First-principles data

Q: What does HSEsol give for MoGe2O6 (C2/c)?
A: The largest single-site spin moment (m_max) is 1.209 μB.

Task: estimate the HSE12s result for a (101) film of EuAgSeF (about 11 Å thick, with S for the outermost Se).
Answer: largest single-site spin moment (m_max) 6.901 μB

Task: estimate the BEEF-vdW result for a neutral Ga-site vacancy (site 2 of 4) in tetragonal Ce₂Ga₁₀Ni (I4/mmm, No. 139) (simulation box of 26 atoms).
Answer: largest single-site spin moment (m_max) 0.912 μB

Q: What does HSE06+D3(BJ) give for monoclinic Sn₂TaTe₈V (P2/m, No. 10)?
A: The largest single-site spin moment (m_max) is 1.880 μB.

Task: estimate the DFT-r2SCAN result for cubic Cl₆Cs₂Mn (110) (Fm3̄m, No. 225) (10.7 Å thick film).
Answer: largest single-site spin moment (m_max) 3.011 μB

Task: estimate the DFT-PBEsol result for cubic Ba₂MnO₆Po (110) (Fm3̄m, No. 225) (8.7 Å thick film) (remark: not the ground state).
Answer: largest single-site spin moment (m_max) 3.353 μB

Task: estimate the DFT-HSE06 result for the (010) surface of MnGa2O4 (C2/m) (6.0 Å film) (remark: not the ground state).
Answer: largest single-site spin moment (m_max) 4.373 μB

Q: What does DFT-HSE06 give for LiUN2 (I41/amd)?
A: The largest single-site spin moment (m_max) is 0.884 μB.

Task: estimate the DFT-PBEsol result for hexagonal Co₂RuSc₃Sn₃ (P6̄2m, No. 189) (remark: doubtful).
Answer: largest single-site spin moment (m_max) 0.146 μB

Task: estimate the PBEsol+SOC result for rock-salt thulium arsenide (110) (6.1 Å thick film).
Answer: largest single-site spin moment (m_max) 1.337 μB and max. abs. orbital moment on a single atom 2.364 μB

Q: What does HSE12s give for orthorhombic O₆Ti₂V (100) (Pnnm, No. 58) (9.3 Å thick film) (remark: doubtful: the run may have ended in a false, metastable or unconverged electronic or spin state)?
A: The largest single-site spin moment (m_max) is 1.582 μB.

Q: What does DFT-r2SCAN give for SrCu3O4 (Cmmm)?
A: The largest single-site spin moment (m_max) is 0.573 μB.

Task: estimate the DFT-HSE06 result for monoclinic Br₄Cl₂IrK₂ (001) (C2/m, No. 12) (5.8 Å thick film).
Answer: largest single-site spin moment (m_max) 0.675 μB

Q: What does DFT-r2SCAN give for MgFe2P2O8 (P1)?
A: The largest single-site spin moment (m_max) is 3.647 μB.

Task: estimate the DFT-PBEsol result for Heusler Co₂FeGa.
Answer: largest single-site spin moment (m_max) 2.769 μB

Task: estimate the DFT-PBEsol result for neutral antisite Al on the Sb sublattice (site 2 of 2) in rhombohedral ordered AlP₀.₂₅As₀.₂₅Sb₀.₅ (R3m, No. 160) (simulation box of 32 atoms).
Answer: largest single-site spin moment (m_max) 0.003 μB

Task: estimate the DFT (LDA) result for an atomically thin sheet of monoclinic Cl₆IrMn (C2, No. 5) (1-layer).
Answer: largest single-site spin moment (m_max) 3.655 μB

Task: estimate the DFT-r2SCAN result for tetragonal GaMoO₄ (110) (I4₁md, No. 109) (6.9 Å thick film).
Answer: largest single-site spin moment (m_max) 0.898 μB

Task: estimate the DFT-r2SCAN result for an Y-for-Ba substitution in laurionite-type BaHIO (site fraction 1/8) (remark: doubtful: differences from other cells or methods may come from unequal k-meshes, smearings or other settings).
Answer: largest single-site spin moment (m_max) 0.220 μB

Task: estimate the N12 result for orthorhombic Al₂O₅V (001) (Cmcm, No. 63) (9.6 Å thick film).
Answer: largest single-site spin moment (m_max) 0.947 μB

Q: What does DFT-r2SCAN give for LiCoSO4F (P-1)?
A: The largest single-site spin moment (m_max) is 2.669 μB.

Q: What does r2SCAN+rVV10 give for hexagonal Mo₃Ni₂O₈ (P6₃mc, No. 186)?
A: The largest single-site spin moment (m_max) is 1.663 μB.
When it is measured, the ordered moment is 1.47 μB (hexagonal, polar honeycomb M2Mo3O8 type, single crystal, for Ni, 2 K, single-crystal neutron diffraction).

Q: What does DFT-r2SCAN give for a neutral C vacancy in CsCO3 (R-3c) (40-atom cell)?
A: The largest single-site spin moment (m_max) is 0.241 μB.

Q: What does DFT-PBEsol give for cubic IrMnSnTi (110) (F4̄3m, No. 216) (8.7 Å thick film)?
A: The largest single-site spin moment (m_max) is 3.466 μB.